DFT results

* tetragonal yttrium manganese silicide YMnSi (100) [P4/nmm, No. 129], 7.8-Å-thick slab: DFT (PBEsol) work function Φ 3.5 eV
* monoclinic HfZrSe$_{2}$Te$_{2}$ [C2/m, No. 12], sheet, 1 layer thick: PBE+D3(BJ) work function Φ 4.9 eV
* monoclinic Ti$_{2}$Mo$_{3}$ intermetallic [C2/m, No. 12], (100) face, 19.0-Å-thick slab: DFT (PBEsol) work function Φ 3.5 eV
* Ga [Cmce], (010) surface, 15.5 Å film: PBE+D3(BJ) work function Φ 4.5 eV [measured: Ga (Cmce): work function 4.2 eV]
* hexagonal ThNiIn intermetallic [P$\bar{6}$2m, No. 189], (10$\bar{1}$0) face, 12.5-Å-thick slab: r²SCAN+rVV10 work function Φ 3.2 eV
* monoclinic zirconium molybdenum selenide ZrMoSe$_{4}$ [Cm, No. 8], sheet, 2L: PBE+D3(BJ) work function Φ 5.6 eV
* body-centered cubic molybdenum (001), 6.3-Å-thick slab: DFT (PBEsol) work function Φ 4.0 eV [measured: work function 4.5 eV (single crystal, (001) face, thermionic emission)]
* Fe5CoNi2 [Cmm2], (010) surface, 3.8 Å film: vdW-DF-cx work function Φ 4.7 eV
* NiCdSn2 [P-3m1], (10-10) surface, 14.6 Å film: DFT (PBE) work function Φ 4.2 eV
* hexagonal tantalum niobium nitride Ta$_{5}$NbN$_{6}$ (10$\bar{1}$0) [P$\bar{6}$2m, No. 189], 9.0-Å-thick slab: DFT (PBE) work function Φ 4.7 eV
* AuBi$_{2}$ intermetallic, (111) film, approximately 8 Å thick: r²SCAN+rVV10 work function Φ 4.1 eV
* Na2CoGaO4 [C2/m], (010) surface, 4.4 Å film: vdW-DF-cx work function Φ 3.1 eV
* orthorhombic ordered NbS$_{1.5}$Te$_{0.5}$ [Pmn2$_{1}$, No. 31], sheet, 4L: DFT (PBEsol) (remark: doubtful) work function Φ 5.8 eV
* rutile-type iridium oxide (100), 11.4-Å-thick slab: DFT (LDA) work function Φ 6.5 eV
* BN (boron nitride), (110) film, thickness ≈ 8 Å, Ga substituted for the outermost B: revPBE work function Φ 2.7 eV
* orthorhombic ruthenium nickel germanide RuNiGe$_{2}$ (100) [Pmn2$_{1}$, No. 31], 6.3-Å-thick slab: DFT (LDA) work function Φ 4.8 eV
* hcp magnesium (0001), 15.5-Å-thick slab: DFT (PBEsol) work function Φ 3.8 eV [measured: work function 3.86 eV (hcp, (0001) face)]
* TiO$_{2}$ (titanium dioxide), (110) film, thickness ≈ 10 Å, S substituted for the outermost O: DFT (LDA) work function Φ 6.0 eV
* AuInSn [R-3m], (0001) surface, 15.3 Å film: DFT (r2SCAN) work function Φ 4.3 eV
* Co3Mn [Pm-3m], (111) surface, 5.9 Å film: RPBE (remark: doubtful) work function Φ 5.0 eV
* orthorhombic ordered Zr$_{0.5}$Ti$_{0.5}$C (010) [Pmmn, No. 59], 4.6-Å-thick slab: DFT (PBE) work function Φ 3.2 eV
* tetragonal lithium beryllium lead germanide LiBe$_{2}$PbGe (100) [P4/nmm, No. 129], 7.9-Å-thick slab: DFT (PBE) work function Φ 3.7 eV
* hexagonal ordered Ta$_{0.5}$Nb$_{0.5}$C (11$\bar{2}$0) [P$\bar{6}$m2, No. 187], 7.4-Å-thick slab: DFT (PBEsol) work function Φ 4.1 eV
* tetragonal tantalum vanadium tungsten silicide TaVWSi$_{6}$ (110) [I4mm, No. 107], 4.5-Å-thick slab: DFT (PBEsol) work function Φ 4.5 eV
* orthorhombic HfTiCSi (100) [Pmn2$_{1}$, No. 31], 6.1-Å-thick slab: DFT (PBE) work function Φ 3.2 eV
* GeSSe, neutral missing S atom in a sheet, simulation box of 36 atoms: PBE+D3(BJ) (remark: doubtful) work function Φ 5.1 eV
* HfSiC2 [P63mc], (10-10) surface, 14.6 Å film: DFT (PBE) work function Φ 4.3 eV
* MoGe$_{2}$ (molybdenum digermanide), (001) film, thickness ≈ 12 Å, As substituted for the outermost Ge: DFT (LDA) work function Φ 5.0 eV
* FeCoTe2 [Imm2], (100) surface, 3.9 Å film: RPBE (remark: doubtful) work function Φ 4.1 eV
* orthorhombic tungsten molybdenum nitride WMoN (110) [Imma, No. 74], 6.0-Å-thick slab: DFT (r2SCAN) work function Φ 4.3 eV
* Hf2ZrCN2 [I4/mmm], (001) surface, 6.9 Å film: PBE+rVV10L work function Φ 2.6 eV
* tetragonal NiCu$_{5}$ intermetallic [P4/mmm, No. 123], (110) face, 3.6-Å-thick slab: DFT (PBEsol) work function Φ 4.9 eV